Simulation summary

rhombohedral BaIrRh$_{2}$In$_{4}$ (R-3m), (10-10) surface, 5.2 Å film / DFT (PBEsol) / density of states within about 0.2 eV of the Fermi level: 0.500 states/eV per atom
tetragonal UOTe (P4/nmm), N$_{O}$ center, 1 in 8 / hybrid DFT (HSE06) (remark: doubtful: it includes the strain energy of another functional's geometry) / substitution energy: 3.30 eV
B1 CdSe, S$_{Se}$ center, 1 in 27 / PBEsol+D3(BJ) / calculated gap between filled and empty levels: 0.000 eV
cubic MgYCu$_{4}$ (F-43m), neutral Cu$_{Y}$ center, 24-atom cell / optB88-vdW / density of states within about 0.4 eV of the Fermi level: 0.468 states/eV per atom
V$_{2}$CdBr$_{6}$, neutral Vac$_{Br}$ center (next to 1 Cd and 2 V) in a sheet, 27-atom cell / hybrid DFT (HSE06) (remark: not the ground state; doubtful) / electron affinity: 5.99 eV
hexagonal ordered V$_{2}$In$_{0.5}$Al$_{0.5}$C (P-6m2), (11-20) surface, 7.3 Å film / hybrid DFT (HSE06) / calculated band gap: 0.00 eV
Al6As5Sb (R3), neutral Sb interstitial, 48-atom cell, from the pure elements / hybrid DFT (HSE06) / formation energy: 3.77 eV
orthorhombic ordered Zr$_{0.625}$Ti$_{0.375}$N (Cmm2), Ta$_{Zr}$ center (site 1 of 4), 1 in 10 / DFT (r2SCAN) / density of states within about 0.4 eV of the Fermi level: 0.377 states/eV per atom
triclinic ordered TaWSe$_{2.5}$Te$_{1.5}$ (P1), neutral V$_{W}$ center (next to 3 Se and 3 Te), 24-atom cell / optB88-vdW / density of states within about 0.4 eV of the Fermi level: 0.395 states/eV per atom
InAlAsSb (Pmn21), neutral In vacancy, 32-atom cell / PBEsol+D3(BJ) / calculated widest gap near the Fermi level: 0.447 eV / calculated gap between filled and empty levels: 0.000 eV
tetragonal NiPd$_{2}$Cd$_{4}$ (I4/mmm) / PET-OMat-S (machine-learned potential) / elastic Debye temperature: 202.1 K
cubic Sc$_{2}$MnS$_{4}$ (Fd-3m), neutral Sc$_{Mn}$ center, 28-atom cell, from the pure elements / r²SCAN+rVV10 (remark: not the ground state; doubtful: it includes the strain energy of another functional's geometry) / formation energy: -1.39 eV
Mn (P6/mmm) / hybrid DFT (HSE06) / density of states within about 0.4 eV of the Fermi level: 0.867 states/eV per atom
Lu3TlC (Pm-3m), Cl substituting for C, 1 in 8 / PET-OMAD-S (machine-learned potential) / substitution energy: -0.38 eV
orthorhombic BaSr$_{2}$O$_{3}$ (Immm), (100) surface, 7.4 Å film / r²SCAN+D4 / electron affinity: 0.87 eV
AgCu2SnSe4 (I-42m), neutral Sn-on-Se antisite, 32-atom cell / DFT (PBEsol) / density of states within about 0.4 eV of the Fermi level: 0.361 states/eV per atom
orthorhombic LaYIrGa (Amm2) / DFT (r2SCAN) / density of states within about 0.2 eV of the Fermi level: 0.744 states/eV per atom / mean Fermi velocity: 3.475 10⁵ m/s
tetragonal ZrCo$_{2}$Zn (P4/mmm), neutral V$_{Co}$ center, 32-atom cell / OFR2 / density of states within about 0.4 eV of the Fermi level: 0.457 states/eV per atom
cubic Co$_{3}$CdN (Pm-3m), C$_{N}$ center, 1 in 7 / DFT (r2SCAN) / lattice constant a: 3.832 Å / mean distance from the doped site to its 6 nearest neighbours: 1.925 Å / change in volume per atom: 0.874 %
tetragonal Sr$_{2}$Ca$_{2}$Bi$_{2}$S (I4/mmm), (100) surface, 12.9 Å film / DFT (r2SCAN) / mean distance to the nearest neighbour: 2.933 Å / distance between the film's outermost nuclei: 10.97 Å / shortest distance between two atoms: 2.613 Å
triclinic Bi$_{2}$Sb$_{4}$Se$_{4}$Te$_{5}$ (P1) / r²SCAN+D3(BJ) / calculated widest gap near the Fermi level: 0.237 eV / calculated gap between filled and empty levels: 0.237 eV
trigonal ordered Cd$_{0.125}$Zn$_{0.875}$O (P3m1), neutral V$_{O}$ center (site 1 of 8), 48-atom cell / DFT (LDA) / calculated widest gap near the Fermi level: 0.332 eV / calculated gap between filled and empty levels: 0.332 eV
cubic PoSe$_{3}$ (Im-3m), (001) surface, 17.6 Å film / SCAN+rVV10 / density of states within about 0.2 eV of the Fermi level: 0.577 states/eV per atom
orthorhombic SrCd$_{6}$Zn$_{2}$Ag$_{2}$ (Amm2) / DFT (r2SCAN) / elastic Debye temperature: 181.7 K
trigonal Hf$_{4}$TaSe$_{10}$ (P-3m1), neutral Hf$_{Se}$ center (site 3 of 5), 45-atom cell / r²SCAN+D3(BJ) / mean outward shift of the defect site's first shell of neighbours: -0.086 Å / largest shift of a host atom: 0.210 Å
orthorhombic In$_{3}$VO$_{4}$ (Imm2) / DFT (PBEsol) / volume: 17.9 Å³/atom
monoclinic Cd$_{3}$Zn$_{3}$Te$_{4}$Se$_{2}$ (Cm) / DFT (r2SCAN) / hole mass (harmonic mean over directions): 0.233 m_e
GeKS4Y (P2_1) / DFT (r2SCAN) / calculated widest gap near the Fermi level: 2.873 eV / calculated gap between filled and empty levels: 2.873 eV; vs measured: band gap 3.15 eV
SnGeSi10 (Pmm2), Pb substituting for Si (site 8 of 10), 1 in 20 / DFT (r2SCAN) / lattice constant a: 3.968 Å / lattice constant b: 3.942 Å / lattice constant c: 16.90 Å / mean distance from the doped site to its 4 nearest neighbours: 2.681 Å / change in volume per atom: 2.913 %
tetragonal Ag$_{2}$CdSiTe$_{4}$ (I-42m), (100) surface, 12.5 Å film / DFT (PBEsol) / electron affinity: 4.61 eV
tetragonal ZrPt$_{2}$Si$_{2}$ (P4/nmm), (100) surface, 5.8 Å film / hybrid DFT (HSE06) / calculated band gap: 0.00 eV
cubic TiRhAs (F-43m), (110) surface, 6.2 Å film / hybrid DFT (HSE06) / ionization energy: 4.14 eV